Calculated properties

When NiNb2O6 [C2/m] is calculated with CHGNet 0.3.0 (machine-learned potential), the minimum optical phonon frequency ω_min at the Γ point (imaginary modes negative) is 67.52 1/cm.
We ran PBEsol on PbHgTeSe [Cm, No. 8] (remark: doubtful) and found that its ε∞ (isotropic average) is 11.72 and its n_avg (long-wavelength limit, mean over directions) is 3.424.
We ran r²SCAN+SOC on AuGeAs2 [C2/m, No. 12] (ε_biax = +2% in the (100) plane) and found that its atomic volume is 21 Å^3/atom.
When Zr3PtCu2Al3 [P-62m] is calculated with r2SCAN, the ρab (phonon-limited, 300 K) is 74.36 micro-ohm cm, the phonon resistivity ρph parallel to c at T = 300 K is 27.67 micro-ohm cm, the electron-phonon coupling strength λ is 0.260 and the conduction-electron mean free path at 300 K is 5.626 nm.
Experiment gives CoZrF6 (R-3) a volume of 15.07 Å³/atom (diffraction). We ran r2SCAN on CoZrF6 [R-3, No. 148] and found that its atomic volume is 16 Å^3/atom.
We ran HSE06 on TaGe [Fm-3m, No. 225] and found that its ΔHf is 0.1 eV/atom.
We ran LDA on In2Al3GaP4Sb2 [Cm, No. 8] (remark: doubtful: it includes the strain energy of another functional's geometry) and found that its mixing enthalpy with respect to Cm InGa2P2Sb and Cm InAl2P2Sb is 1.528 meV atom⁻¹.
We ran SCAN+rVV10 on CrB-type NbB (shear strain of +4.5% between the [001] and [010] directions) and found that its electronic DOS in a window of about ±0.2 eV centered on the Fermi energy is 0.224 states/eV per atom, its Fermi-surface average of vF is 6.152 10⁵ m/s, its strain energy per atom is 13.95 meV atom⁻¹ and its shear stress σs is 8.670 GPa.
We ran PBEsol on NaAgHgSiSeTe3 [P1, No. 1] (remark: doubtful) and found that its mh* (harmonic average over directions) is 0.722 mₑ.
When Cr3Si-type Nb3Os is calculated with MS2, the electronic DOS in a window of about ±0.2 eV centered on the Fermi energy is 0.629 states/eV per atom.
When MgSn3 [I4/mmm, No. 139] is calculated with MACE-MPA-0 (machine-learned potential), the ΔHf is 0.0 eV/atom.
We ran r2SCAN on TaPtCoAl [P4mm, No. 99] and found that its ρab (phonon-limited, 300 K) is 16.28 micro-ohm cm, its phonon resistivity ρph parallel to c at T = 300 K is 12.37 micro-ohm cm, its electron-phonon coupling strength λ is 0.216 and its conduction-electron mean free path at 300 K is 12.18 nm.
When RbNaZrF6 [P312] is calculated with HSE06+BSE, the ground-state direct-exciton binding energy is 4.098 eV, the photon energy of the first optically allowed exciton resonance is 6.275 eV and the n_BSE(589 nm) is 1.467.
When Zn2Cd4SeTe5 [P3m1, No. 156] is calculated with HSE06, the theoretical smallest valence-to-conduction band gap at the same k-point is 1.376 eV.
We ran PET-MAD-S 1.6 (machine-learned potential) on CaScLiS3 [C2/m, No. 12] (remark: without LO-TO splitting) and found that its maximum zone-center phonon frequency (no LO-TO splitting) is 431 1/cm.
We ran r2SCAN on In2Al3As3P2 [R3m, No. 160] (ε_biax = +1% in the (0001) plane) and found that its strain energy per atom is 2.353 meV atom⁻¹ and its direction-averaged in-plane stress σip (positive for tension) is 1.549 GPa.